Calculated properties

According to r2SCAN meta-GGA, Hf<sub>2</sub>Zn<sub>3</sub>Ga (space group Fmmm) has a G-modulus of 86.1 GPa, a Young's modulus of 210 GPa, a ν of 0.22, a density of 10.4 g/cm³, a bulk modulus of elasticity of 126 GPa and an elastic anisotropy (universal index) of 0.15.
According to r2SCAN meta-GGA, NaGaGe<sub>2</sub>O<sub>6</sub> pyroxene has a G-modulus of 53.0 GPa, a Young's modulus of 135 GPa, a ν of 0.27, a density of 4.87 g/cm³, a bulk modulus of elasticity of 92.0 GPa and an elastic anisotropy (universal index) of 0.95.
According to r2SCAN meta-GGA, Pb<sub>2</sub>Ti<sub>4</sub>O<sub>9</sub>F<sub>2</sub> (space group C2/m) has a G-modulus of 60.6 GPa, a Young's modulus of 157 GPa, a ν of 0.30, a density of 6.18 g/cm³, a bulk modulus of elasticity of 124 GPa and an elastic anisotropy (universal index) of 0.46.
At the r2SCAN meta-GGA level, SrNi<sub>3</sub>As<sub>2</sub> (space group C2/m) shows a G-modulus of 32.4 GPa, a Young's modulus of 85.6 GPa, a ν of 0.32, a density of 6.91 g/cm³, a bulk modulus of elasticity of 79.7 GPa and an elastic anisotropy (universal index) of 2.4.
According to r2SCAN meta-GGA, Sr<sub>2</sub>NiZnN (space group P4/mmm) has a G-modulus of 32.5 GPa, a Young's modulus of 82.8 GPa, a ν of 0.27, a density of 4.94 g/cm³, a bulk modulus of elasticity of 58.6 GPa and an elastic anisotropy (universal index) of 1.8.
At the r2SCAN meta-GGA level, RuAl<sub>2</sub> (space group I4/mmm) shows a G-modulus of 139 GPa, a Young's modulus of 333 GPa, a ν of 0.20, a density of 6.26 g/cm³, a bulk modulus of elasticity of 185 GPa and an elastic anisotropy (universal index) of 0.38. Experiment gives RuAl2 (Fddd) a density of 6.206 g/cm³ (X-ray).
At the r²SCAN+U level, MnTiO<sub>4</sub> (space group P2/c) shows a G-modulus of 120 GPa, a Young's modulus of 307 GPa, a ν of 0.28, a density of 4.75 g/cm³, a bulk modulus of elasticity of 227 GPa and an elastic anisotropy (universal index) of 0.35.
At the r²SCAN+U level, cubic BaFeO<sub>3</sub> (space group Pm-3m) shows a G-modulus of 94.8 GPa, a Young's modulus of 235 GPa, a ν of 0.24, a density of 6.44 g/cm³, a bulk modulus of elasticity of 149 GPa and an elastic anisotropy (universal index) of 0.26. When it is measured, the bulk modulus is 120 GPa (powder X-ray diffraction in a diamond-anvil cell to 50 GPa). When BaFeO3 (perovskite type) is measured, the density is 6.303 g/cm³ (X-ray cell volume).
At the r2SCAN meta-GGA level, CaSiO<sub>3</sub> (space group C2/c) shows a G-modulus of 44.1 GPa, a Young's modulus of 112 GPa, a ν of 0.27, a density of 3.09 g/cm³, a bulk modulus of elasticity of 63.4 GPa and an elastic anisotropy (universal index) of 3.8. In the lab, it shows a bulk modulus of 86 GPa (single crystal, single-crystal X-ray diffraction in a diamond-anvil cell to 9.94 GPa). In the lab, CaSiO3 (phase not stated) shows a density of 2.915 g/cm³ (293 K).
According to r²SCAN+rVV10, La<sub>8</sub>GeBi<sub>3</sub>Te<sub>4</sub> (space group R-3m) has a G-modulus of 31.3 GPa, a Young's modulus of 79.4 GPa, a ν of 0.27, a density of 6.99 g/cm³, a bulk modulus of elasticity of 56.8 GPa and an elastic anisotropy (universal index) of 2.0.
According to r2SCAN meta-GGA, Pd<sub>2</sub>NbIn (space group P4/mmm) has a G-modulus of 57.2 GPa, a Young's modulus of 154 GPa, a ν of 0.34, a density of 10.4 g/cm³, a bulk modulus of elasticity of 165 GPa and an elastic anisotropy (universal index) of 0.66.
According to r2SCAN meta-GGA, Zr<sub>3</sub>IrCu<sub>2</sub>Al<sub>3</sub> (space group P-62m) has a G-modulus of 71.7 GPa, a Young's modulus of 184 GPa, a ν of 0.28, a density of 7.37 g/cm³, a bulk modulus of elasticity of 142 GPa and an elastic anisotropy (universal index) of 0.66.